First-principles data

Zn<sub>2</sub>SnMgO<sub>4</sub> [P-42m], -0.8% uniaxial strain along [001] by PBE (remark: doubtful) => mean electron effective mass 0.42 m_e
GeSiO<sub>4</sub> [P2<sub>1</sub>/c], +1% uniaxial strain along [010] by rigid-ion Morse (force field) => volume 8.9 Å³/atom
Hg<sub>2</sub>Zn<sub>2</sub>Se<sub>3</sub>Te [Pm], -2.4% uniaxial strain along [100] by r2SCAN (remark: doubtful: so small a gap may close between the k-points) => calculated band gap 0.08 eV
GeSi3C3Sn [P3m1], +2.4% biaxial strain in the (11-20) plane by PET-OMat-S (machine-learned potential) => energy relative to the unstrained cell 14.34 meV/atom, mean in-plane stress, positive in tension 6.437 GPa
Cu4CdMgSn2S8 [P-42m] by PET-OMat-S (machine-learned potential) (remark: without LO-TO splitting) => highest zone-center phonon frequency 353 cm-1
Y<sub>2</sub>O<sub>3</sub> [Pbcn], on the lattice of In2O3 by PBE (remark: without LO-TO splitting) => highest zone-center phonon frequency 629 cm-1; vs measured: unstrained Y2O3 (Ia-3): highest zone-centre phonon = 592 cm⁻¹ (powder, Raman)
rhombohedral RbGeI<sub>3</sub>, -1.5% biaxial strain in the (10-10) plane by PBEsol (remark: doubtful: the gap is so narrow that the bands may be crossed or inverted) => calculated smallest direct gap 0.110 eV
Mn [Im-3m] by PBE (remark: not the ground state) => bulk modulus 238 GPa; vs measured: Mn (cubic, I-43m): bulk modulus = 125 GPa (293 K, adiabatic)
rhombohedral Bi [R-3m] by TPSS (remark: doubtful: the k-mesh, or the interpolation on it, may be too coarse) => density of states within about 0.4 eV of the Fermi level 0.203 states/eV per atom
W<sub>2</sub>GeSi<sub>3</sub> [Amm2], +1.5% biaxial strain in the (100) plane by r2SCAN => density of states within about 0.2 eV of the Fermi level 0.096 states/eV per atom
InSc<sub>2</sub>N<sub>3</sub> [Immm], -1% uniaxial strain along [010] by PBE => lattice constant a 3.262 Å, lattice constant b 4.543 Å, lattice constant c 9.718 Å, density 5.691 g/cm³, mean distance to the nearest neighbour 2.243 Å, shortest distance from In to its first shell of neighbours 2.271 Å
Si3Ge13 [P3m1] by PBE => formation energy 0.02 eV/atom